DFT results

Compound, Space group, Functional, Volume per atom [A^3/atom], measured
Ti₈In, I4/mmm, MACE-MPA-0 (machine-learned potential), 17.8, -
inverse perovskite Ba3PbO, Pm-3m, r²SCAN, 33.0, volume = 32.54 Å³/atom (diffraction)
Cd2Al3InO8, R-3m, GGA-PBEsol, 11.2, -
PdNi₂Zn₃, P4/mmm, SevenNet-l3i5 (machine-learned potential), 12.9, -
Ag3Al, P-6m2, r2SCAN+SOC, 16.7, -
TiFeAs, P-62m, PET-OMat-S (machine-learned potential), 13.6, -
YScPt2Ag2, Pm, PET-MAD-S 1.6 (machine-learned potential), 19.2, -
CsRbCd₂P₂, C2/m, GGA-PBEsol, 30.5, -
Fr₃Bi, Fm-3m, r²SCAN, 55.2, -
InAl₃N₂As₂, P3m1, PET-OMat-S (machine-learned potential), 18.0, -
Ni₆CoPt, P-6m2, MACE-MPA-0 (machine-learned potential), 11.6, -
InGaAl₄As₆, Cm, r²SCAN, 23.7, -
LiC₂HO₂, P-1, N12, 9.8, "volume = 9.79 Å³/atom (120 K, diffraction)"
Tl5InS4, C2/m, r2SCAN+rVV10, 27.4, -
SrTeF₆, C2/m, PET-MAD-S 1.6 (machine-learned potential), 20.9, -
TiTaNi₂Al₄, Pmm2, MACE-MPA-0 (machine-learned potential), 14.4, -
Ag₂Zn₂Sn, P4/mbm, r²SCAN, 18.2, -
TaTe₂, P-6m2, r2SCAN+D3(BJ), 27.0, TaTe2 (C2/m): volume = 26.32 Å³/atom (diffraction)
SiSO, I2₁2₁2₁, vdW-DF3-opt2, 18.1, -
Pd₅SnTe₂, I4/mmm, r2SCAN+D3(BJ), 19.6, -
spinel ZnGa₂O₄, Fd-3m, BEEF-vdW, 10.9, -
Pt3AgO6, Cmmm, r²SCAN, 11.8, -
Sc₅CO₅, C2/m, r²SCAN, 11.9, -
Al5GaSi6P6, Cm, r²SCAN, 20.5, -
SrZnO₂, R-3m, GGA-PBEsol, 18.4, SrZnO2 (Pnma): volume = 13.90 Å³/atom (diffraction)
LaCeCuO₄, Cmcm, GGA-PBEsol, 13.4, -
Nb₄Co₃Ni₃Al₂, Pm, r2SCAN+rVV10, 13.0, -
Cd₃Zn₃S₂Te₂Se₂, Pm, PET-OMAD-S (machine-learned potential), 25.8, -
CeHg₃, P6₃/mmc, GGA-PBEsol, 23.8, -
CsKI₂O₆, Pm, SOGGA, 18.1, -
KGeVCl6, P312, r2SCAN+rVV10, 26.9, -
FeNb2O6, C2/m, SevenNet-0 (machine-learned potential), 13.0, FeNb2O6 (Pbcn): volume = 11.47 Å³/atom (diffraction)